Calculated properties

- Ag$_3$Cu intermetallic in P-6m2, (11-20) surface plane, 7.0 Å thick: LDA (remark: doubtful: it includes the strain energy of another functional's geometry) E$_{surf}$ 1.28 J/m²
- Ni$_3$Fe intermetallic in R-3m, (11-20) surface plane, 6.2 Å thick: r²SCAN E$_{surf}$ 2.40 J/m²
- K$_5$LiSbAs in R3m: GGA-PBEsol ρ$_{calc}$ 2.416 g/cm^3, avg. NN distance r$_{NN}$ 3.125 angstrom, lattice constant a 5.799 angstrom, lattice constant c 28.26 angstrom, ⟨d$_{NN}$⟩ for Sb 2.654 angstrom, ⟨d$_{NN}$⟩ for As 2.434 angstrom
- Sn$_2$Si$_5$C$_4$Ge$_3$ in Cm, P-on-Ge substitution ($\mathrm{P_{Ge}}$) (next to 4 Si), 16.7% P substitution: rev-vdW-DF2 density of states N(E) averaged over approximately E$_F$ ± 0.4 eV 0.201 states/eV per atom
- ScNi$_5$Ga$_7$ intermetallic in C2, neutral Sc-on-Ga antisite defect ($\mathrm{Sc_{Ga}}$) (next to 5 Ga, 5 Ni and 2 Sc), 26-atom simulation cell, with respect to the elemental phases: r²SCAN defect formation energy 0.18 eV
- 2H-BaNiO3 in P63/mmc: r²SCAN calculated max. energy gap near E$_F$ 1.587 eV, calculated gap between the highest occupied and lowest unoccupied levels 1.587 eV
- silver manganese fluoride (Ag$_2$MnF$_6$) in C2/m, O-on-F substitution ($\mathrm{O_{F}}$) (site 2 of 2), 5.56% O substitution: optPBE-vdW calculated max. energy gap near E$_F$ 0.851 eV, calculated gap between the highest occupied and lowest unoccupied levels 0.218 eV
- titanium tantalum oxide (TiTaO$_4$) in P2$_1$/c, (001) surface plane, 10.1 Å thick: r2SCAN+rVV10 ionization potential (IP) 4.44 eV
- Au$_3$InSbBi(001) surface in P2$_1$/m, 8.8 Å thick: rev-vdW-DF2 density of states N(E) averaged over approximately E$_F$ ± 0.2 eV 0.397 states/eV per atom
- Sn$_3$GeSSe$_7$ in Cm, P-on-Se substitution ($\mathrm{P_{Se}}$) (site 6 of 7), 1 out of 21: HSE06+D3(BJ) energy of substitution 2.07 eV
- magnesium vanadium phosphide (MgV$_6$P$_4$) in P-6m2: AM05 density of states N(E) averaged over approximately E$_F$ ± 0.4 eV 0.853 states/eV per atom
- SnGeO3 in P21/c, sheet, 1 layer: rVV10 electron affinity (EA) 3.93 eV
- K$_2$GeSe$_3$ in P-1, Ag-on-K substitution ($\mathrm{Ag_{K}}$) (site 1 of 2), 1 out of 12: GGA-PBEsol calculated max. energy gap near E$_F$ 1.411 eV, calculated gap between the highest occupied and lowest unoccupied levels 1.411 eV
- Ru4IrNiAl4 in P4mm, (110) surface, 6.2 Å film: LDA E$_{vac}$ − E$_F$ 5.16 eV
- LaB$_2$C in R-3m: HSE06 (remark: doubtful: it includes the strain energy of another functional's geometry) ΔH$_f$ -0.47 eV/atom
- SrInBF6 in P1, sheet, 1 layer: rVV10 (remark: doubtful) directional harmonic mean hole mass ⟨1/m$_h$*⟩⁻¹ 1.793 mₑ
- Bi$_3$SbS$_6$, slab cut parallel to the (110) plane, ca. 8 Å thick, in the ordered crystal's own setting, outermost S sites occupied by Te: HSE06 ionization potential (IP) 5.32 eV
- Sn3Ge2Se10 in P-3m1, In substituting for Sn (site 2 of 2), 1 in 9: MACE-MPA-0 (machine-learned potential) (remark: doubtful: it includes the strain energy of another functional's geometry) energy of substitution 0.40 eV
- ScNi2B in P3212, Pt substituting for Ni, 1 in 18: HSE06 calculated gap between the highest occupied and lowest unoccupied levels 0.000 eV
- Cd2STe in R3m, (11-20) surface, 6.5 Å film: GGA-PBEsol ionization potential (IP) 5.51 eV
- Ta2NbMoS8 in Pmm2, Te substituting for S (next to 2 Mo and 1 Ta), 1 in 16: rVV10 density of states N(E) averaged over approximately E$_F$ ± 0.4 eV 0.594 states/eV per atom
- ScNi$_2$Ga intermetallic in Fm-3m, neutral Ni monovacancy ($\mathrm{V_{Ni}}$), 32-site supercell: HSE06 density of states N(E) averaged over approximately E$_F$ ± 0.4 eV 0.455 states/eV per atom
- Ru$_4$FeGa$_5$ intermetallic in P4/mmm, (110) surface plane, 6.3 Å thick: MACE-MPA-0 (machine-learned potential) E$_{surf}$ 1.54 J/m²
- orthorhombic PtSi in Pnma: r²SCAN atomic volume 15.1 Å3/atom; vs expt.: volume 14.79 Å³/atom (diffraction)